AsKOSr2 (space group P4/mmm) | DFT (PBEsol) (remark: doubtful: two programs disagree under PBEsol; without LO-TO splitting) | maximum zone-center phonon frequency (no LO-TO splitting): 396 1/cm
CGe2NZr4 (space group P-3m1) | DFT (PBEsol) (remark: without LO-TO splitting) | maximum zone-center phonon frequency (no LO-TO splitting): 580 1/cm
SiTiW (space group P4/nmm), constrained to the TiVSi lattice | hybrid DFT (HSE06) (remark: without LO-TO splitting) | maximum zone-center phonon frequency (no LO-TO splitting): 444 1/cm
Al3Li4 (space group Immm) | DFT (PBEsol) (remark: without LO-TO splitting) | maximum zone-center phonon frequency (no LO-TO splitting): 393 1/cm
tetradymite-type Sb2SeTe2 (space group R-3m), +2.25% [1-100]/[0001] shear strain | PET-OMAD-S+D3(BJ) (machine-learned potential) (remark: without LO-TO splitting) | maximum zone-center phonon frequency (no LO-TO splitting): 176 1/cm; vs experimental value: unstrained Sb2SeTe2 (rhombohedral tetradymite-type, R-3m): highest zone-centre phonon 168 cm⁻¹ (300 K, polarised micro-Raman)
Al3AsInSb3 (space group R3m) | hybrid DFT (HSE06) (remark: without LO-TO splitting) | maximum zone-center phonon frequency (no LO-TO splitting): 356 1/cm
Hg3S2Se (space group Cmc21) | PET-OMat-S+D3(BJ) (machine-learned potential) (remark: without LO-TO splitting) | maximum zone-center phonon frequency (no LO-TO splitting): 270 1/cm
MnCo4Ga3 (space group R-3m) | PET-OMat-S (machine-learned potential) (remark: without LO-TO splitting) | maximum zone-center phonon frequency (no LO-TO splitting): 255 1/cm
LaCN2I (space group P21/m) | DFT (PBEsol) (remark: without LO-TO splitting) | maximum zone-center phonon frequency (no LO-TO splitting): 2000 1/cm
Cd4SSe2Te (space group R3m) | rev-vdW-DF2 (remark: without LO-TO splitting) | maximum zone-center phonon frequency (no LO-TO splitting): 259 1/cm
AgBaZn2 (space group R-3m) | DFT (r2SCAN) (remark: without LO-TO splitting) | maximum zone-center phonon frequency (no LO-TO splitting): 166 1/cm
F6LiTlZr (space group P312) | DFT (r2SCAN) (remark: without LO-TO splitting) | maximum zone-center phonon frequency (no LO-TO splitting): 574 1/cm
AsBiSe3 (space group R3m), pressure: 2 GPa | BLYP+D3(BJ) (remark: without LO-TO splitting) | maximum zone-center phonon frequency (no LO-TO splitting): 222 1/cm
CaH6IrNa (space group F-43m) | DFT (r2SCAN) (remark: without LO-TO splitting) | maximum zone-center phonon frequency (no LO-TO splitting): 2094 1/cm
delafossite CuGaO2, pressure: 2.5 GPa | DFT (r2SCAN) (remark: without LO-TO splitting) | maximum zone-center phonon frequency (no LO-TO splitting): 738 1/cm; vs experimental value: CuGaO2 (rhombohedral delafossite, R-3m) at ambient pressure: highest zone-centre phonon 729 cm⁻¹ (Raman spectroscopy)
GeNi2SiTi2 (space group R3m) | DFT (r2SCAN) (remark: without LO-TO splitting) | maximum zone-center phonon frequency (no LO-TO splitting): 359 1/cm
AgCuSe4SiZn (space group I-4) | PET-MAD-S 1.6+D3(BJ) (machine-learned potential) (remark: without LO-TO splitting) | maximum zone-center phonon frequency (no LO-TO splitting): 399 1/cm
perovskite KZnF3 (space group Pm-3m), at 5 GPa | DFT (r2SCAN) (remark: without LO-TO splitting) | maximum zone-center phonon frequency (no LO-TO splitting): 484 1/cm; vs experimental value: KZnF3 (Pm-3m) at ambient pressure: highest zone-centre phonon 408.1 cm⁻¹ (single crystal, infrared reflectivity at room temperature)
HgNiRhSc (space group F-43m) | hybrid DFT (HSE06) (remark: without LO-TO splitting) | maximum zone-center phonon frequency (no LO-TO splitting): 210 1/cm
VZn3 (space group Pm-3m) | PET-OMAD-S (machine-learned potential) (remark: without LO-TO splitting) | maximum zone-center phonon frequency (no LO-TO splitting): 276 1/cm
C4HfSi2W (space group P3m1) | PET-OMAD-S (machine-learned potential) (remark: without LO-TO splitting) | maximum zone-center phonon frequency (no LO-TO splitting): 766 1/cm
Zr3Sc2Zn (space group P4/mmm) | DFT (r2SCAN) (remark: without LO-TO splitting) | maximum zone-center phonon frequency (no LO-TO splitting): 182 1/cm
L12 Fe3Ga (space group Pm-3m), -1% biaxial strain in the (001) plane | DFT (PBEsol) (remark: without LO-TO splitting) | maximum zone-center phonon frequency (no LO-TO splitting): 306 1/cm
HgS2Zn (space group I-42d), pressure: 4.5 GPa | DFT-LDA (remark: without LO-TO splitting) | maximum zone-center phonon frequency (no LO-TO splitting): 388 1/cm
RuTa5 (space group C2/m), -1.5% [010] uniaxial strain | DFT (r2SCAN) (remark: without LO-TO splitting) | maximum zone-center phonon frequency (no LO-TO splitting): 205 1/cm
L12 Co3Ta (space group Pm-3m) | HISS+SOC (remark: without LO-TO splitting) | maximum zone-center phonon frequency (no LO-TO splitting): 328 1/cm
Al2InO6Sc (space group P-3m1), pressure: 8 GPa | DFT (r2SCAN) (remark: without LO-TO splitting) | maximum zone-center phonon frequency (no LO-TO splitting): 840 1/cm
GeSi2 (space group I-4m2), biaxial ε_∥ = -3%, (001) plane | DFT (r2SCAN) (remark: without LO-TO splitting) | maximum zone-center phonon frequency (no LO-TO splitting): 510 1/cm
CuPd2Ta (space group I4/mmm) | PET-OMat-S (machine-learned potential) (remark: without LO-TO splitting) | maximum zone-center phonon frequency (no LO-TO splitting): 215 1/cm
CdHgSTe (space group R3m), (10-10)-plane biaxial strain: -3.6%, cell clamped out of plane | MACE-MPA-0 (machine-learned potential) (remark: without LO-TO splitting) | maximum zone-center phonon frequency (no LO-TO splitting): 274 1/cm
Rh2AgIn (space group P4/mmm), on the lattice of Rh2ZnIn | hybrid DFT (HSE06) (remark: without LO-TO splitting) | maximum zone-center phonon frequency (no LO-TO splitting): 232 1/cm
CoNi2CuAl4 (space group Pmmm) | hybrid DFT (HSE06) (remark: without LO-TO splitting) | maximum zone-center phonon frequency (no LO-TO splitting): 373 1/cm